## B3InN4 (space group #156)
hybrid DFT (HSE06) results
calculated VBM–CBM gap: 1.11 eV

## BiCu4Ni6Sn3 (space group #8), Sb(Sn) center (8-fold site), on 1 of 9 sublattice sites
r2SCAN+SOC results
remark: doubtful: it includes the strain energy of another functional's geometry
energy of substitution: -0.06 eV

## Hg2Te3Zn (space group #9), (010) slab, film 13.5 angstroms in thickness
hybrid DFT (HSE06) results
calculated E_g (direct): 1.280 eV

## titanium dioxide-II (space group #60)
MGGAC results
calculated largest spacing between adjacent energy levels near the Fermi level: 3.341 eV
calculated E_LUMO − E_HOMO: 3.341 eV
measured: TiO2 (Pbcn): band gap = 3.18 eV (powder, nanostructure, valence-loss EELS and UV-VIS diffuse reflectance)

## Ir2TiVY (space group #22)
DFT (r2SCAN) results
bulk modulus B_0: 169 GPa

## AlO6ScY2 (space group #12), P(O) center (3-fold site), on 1 of 36 sublattice sites
PBEsol0 results
remark: doubtful
calculated largest spacing between adjacent energy levels near the Fermi level: 2.399 eV

## MgTi5 (space group #187), (11-20) slab, film 8.8 angstroms in thickness
SG4 results
vacuum work function: 3.30 eV

## CaLaSe2 (space group #123), K(La) center, K doping level: 12.5%
DFT (PBEsol) results
electronic DOS in a window of about ±0.4 eV centered on the Fermi energy: 0.310 states/eV per atom

## ReS3Se3W2 (space group #8), nanosheet, thickness 1 layer
rVV10 results
electronic DOS in a window of about ±0.2 eV centered on the Fermi energy: 0.576 states/eV per atom

## AsGa6P4Sb (space group #6), neutral Sb(Ga) center (site 4 of 6), 24-atom supercell, elemental reference states
DFT (LDA) results
remark: doubtful: it includes the strain energy of another functional's geometry
formation enthalpy: 2.22 eV

## MgPb4Se5 (space group #12)
DFT (r2SCAN) results
formation energy from the elements: -0.81 eV/atom

## Bi2PdSn3Sr3, (10-10) surface slab, ca. 14 Å thick, in the ordered crystal's own setting, outermost Sr sites occupied by Ba
hybrid DFT (HSE06) results
electronic DOS in a window of about ±0.2 eV centered on the Fermi energy: 0.273 states/eV per atom

## F8Ni2SrZn (space group #65)
hybrid DFT (HSE06) results
remark: doubtful: two programs disagree under PBEsol
calculated largest spacing between adjacent energy levels near the Fermi level: 5.883 eV
calculated E_LUMO − E_HOMO: 5.883 eV

## zinc telluride (space group #59), (010) slab, film 13.2 angstroms in thickness
BEEF-vdW results
ionisation energy: 5.27 eV
measured: ZnTe (F-43m): ionisation energy = 5.79 eV

## GeNSc3 (space group #127)
hybrid DFT (HSE06) results
calculated VBM–CBM gap: 0.00 eV

## YSeF (space group Pnma), P substituting for Se, 1 in 8
DFT (PBEsol) results
lattice parameter a: 11.32 angstrom
b-axis length: 4.044 angstrom
unit-cell parameter c: 5.555 angstrom
doped-site bond distance d_avg, averaged over the 5 nearest neighbours: 2.857 angstrom
ΔV_atom/V_atom: -0.436 %